{"formula": "ZrTiN₂", "sg": "C2/m", "xc": "DFT (PBEsol)", "lattice constant a [Å]": 5.382, "lattice constant b [Å]": 9.342, "lattice constant c [Å]": 5.368, "density [g/cm³]": 6.532, "mean distance to the nearest neighbour [Å]": 2.145, "β of the conventional cell [°]": 109.2}
{"formula": "RuCoNiSi₆", "sg": "Imm2", "xc": "DFT (PBE)", "lattice constant a [Å]": 3.822, "lattice constant b [Å]": 5.576, "lattice constant c [Å]": 11.59, "density [g/cm³]": 5.205, "mean distance to the nearest neighbour [Å]": 2.339, "shortest distance between two atoms [Å]": 2.319}
{"formula": "InSb₃Te₆", "sg": "Cm", "xc": "PBE+D3(BJ)", "remark": "doubtful: the k-mesh, or the interpolation on it, may be too coarse", "lattice constant a [Å]": 7.430, "lattice constant b [Å]": 4.270}
{"formula": "Cu₃Sn", "sg": "P6₃/mmc", "measured": "Cu3Sn (orthorhombic Cu3Ti type, Pmmn): density = 8.9 g/cm³", "xc": "DFT-LDA", "lattice constant a [Å]": 5.432, "lattice constant c [Å]": 4.187, "density [g/cm³]": 9.601, "mean distance to the nearest neighbour [Å]": 2.574, "shortest distance between two atoms [Å]": 2.539}
{"formula": "KSrNbPO₆", "sg": "F-43m", "case": "Sc at the Nb position, on 1 of 4 sublattice sites", "xc": "r2SCAN meta-GGA", "lattice constant a [Å]": 7.583, "mean distance from the doped site to its 6 nearest neighbours [Å]": 2.118, "change in volume per atom [%]": 0.195}
{"formula": "HgZnTe₂", "sg": "P-4m2", "xc": "DFT (PBE)", "lattice constant a [Å]": 4.524, "lattice constant c [Å]": 6.455}
{"formula": "PbMgSeTe", "sg": "R3m", "xc": "r2SCAN meta-GGA", "lattice constant a [Å]": 4.247, "lattice constant c [Å]": 21.32}
{"formula": "GaAl₆N₇", "sg": "R3m", "case": "Hg at the Al position (site 4 of 6), x_Hg = 16.7%", "xc": "DFT (PBEsol)", "lattice constant a [Å]": 3.132, "lattice constant c [Å]": 55.98, "mean distance from the doped site to its 4 nearest neighbours [Å]": 2.249, "change in volume per atom [%]": 6.740}
{"formula": "orthorhombic tungsten(IV) telluride", "measured": "a = 3.477, b = 6.249, c = 14.018 Å (single crystal, 113 K, single-crystal X-ray diffraction, on the paper's own axes), density = 9.43 g/cm³ (orthorhombic, 298 K)", "xc": "PBE+D3(BJ)", "lattice constant a [Å]": 3.483, "lattice constant b [Å]": 6.263, "lattice constant c [Å]": 13.64, "density [g/cm³]": 9.796, "mean distance to the nearest neighbour [Å]": 2.746, "mean spacing of the layers [Å]": 6.822}
{"formula": "VPt₃Se₈", "sg": "P-3m1", "xc": "PBE+D3(BJ)", "lattice constant a [Å]": 7.419, "lattice constant c [Å]": 5.028, "density [g/cm³]": 8.786, "mean distance to the nearest neighbour [Å]": 2.516, "mean spacing of the layers [Å]": 5.028}
{"formula": "NbPt₂Si₃", "sg": "Pmc2₁", "xc": "DFT-LDA", "lattice constant a [Å]": 3.547, "lattice constant b [Å]": 9.244, "lattice constant c [Å]": 5.458}
{"formula": "Hf2PSe2Cl", "case": "sheet", "xc": "DFT (PBEsol)", "lattice constant a [Å]": 3.659, "lattice constant b [Å]": 6.390, "mean distance to the nearest neighbour [Å]": 2.565, "height between the outermost atoms [Å]": 3.119, "mean distance from Se to its 3 nearest neighbours [Å]": 2.651}
{"formula": "TiPdSi2", "sg": "Pmc21", "xc": "DFT (PBEsol)", "lattice constant a [Å]": 3.727, "lattice constant b [Å]": 4.756, "lattice constant c [Å]": 6.527, "density [g/cm³]": 6.041, "mean distance to the nearest neighbour [Å]": 2.440, "shortest distance between two atoms [Å]": 2.433}
{"formula": "wolframite-type ScTaO4", "sg": "P2/c", "xc": "DFT (PBEsol)", "lattice constant a [Å]": 4.804, "lattice constant b [Å]": 5.679, "lattice constant c [Å]": 5.104, "density [g/cm³]": 6.917, "mean distance to the nearest neighbour [Å]": 1.955, "β of the conventional cell [°]": 91.44}
{"formula": "Ti₂CN", "sg": "P4/mmm", "case": "Ge at the C position, on 1 of 8 sublattice sites", "xc": "DFT (PBEsol)", "lattice constant a [Å]": 3.044, "lattice constant c [Å]": 4.309, "mean distance from the doped site to its 6 nearest neighbours [Å]": 2.312, "change in volume per atom [%]": 4.156}
{"formula": "Ga₂AlP₂As", "sg": "P3m1", "xc": "r2SCAN meta-GGA", "lattice constant a [Å]": 3.910, "lattice constant c [Å]": 9.572}
{"formula": "TiGeO₄", "sg": "Cmmm", "xc": "r2SCAN meta-GGA", "lattice constant a [Å]": 6.388, "lattice constant b [Å]": 6.425, "lattice constant c [Å]": 2.902}
{"formula": "Zr₃S₂Se₄", "sg": "P-3m1", "xc": "r2SCAN+D3(BJ)", "lattice constant a [Å]": 3.751, "lattice constant c [Å]": 18.18}
{"formula": "Mg2Zn2SiGeS8", "sg": "C2/m", "case": "Li substituting for Zn, 1 in 4", "xc": "r2SCAN meta-GGA", "lattice constant a [Å]": 12.63, "lattice constant b [Å]": 7.146, "lattice constant c [Å]": 7.222, "mean distance from the doped site to its 6 nearest neighbours [Å]": 2.512, "change in volume per atom [%]": -0.349}
{"formula": "Zr4Nb2C3N3", "sg": "P-3m1", "case": "P substituting for C (next to 6 Zr), 16.7% P", "xc": "DFT (PBEsol)", "lattice constant a [Å]": 3.237, "lattice constant c [Å]": 16.01, "mean distance from the doped site to its 6 nearest neighbours [Å]": 2.620, "change in volume per atom [%]": 3.297}
{"formula": "Cd₅HgS₂Se₄", "sg": "P3m1", "case": "In at the Cd position (site 4 of 5), x_In = 20%", "xc": "DFT (PBE)", "lattice constant a [Å]": 4.373, "lattice constant c [Å]": 21.43, "mean distance from the doped site to its 4 nearest neighbours [Å]": 2.723, "change in volume per atom [%]": 2.974}
{"formula": "PbSiC₂", "sg": "P3m1", "case": "Al at the Si position (site 3 of 3), on 1 of 12 sublattice sites", "xc": "DFT (PBEsol)", "lattice constant a [Å]": 3.387, "lattice constant c [Å]": 16.93, "mean distance from the doped site to its 4 nearest neighbours [Å]": 2.074, "change in volume per atom [%]": 0.178}
{"formula": "magnesium monoxide (MgO)", "case": "(110)-oriented film, thickness: approx. 10 Å", "xc": "DFT (PBEsol)", "lattice constant a [Å]": 2.980, "lattice constant b [Å]": 4.214, "mean distance to the nearest neighbour [Å]": 2.051, "height between the outermost atoms [Å]": 8.850}
{"formula": "Ta₃Ni₂Si", "sg": "Fd-3m", "xc": "DFT (PBEsol)", "lattice constant a [Å]": 11.07}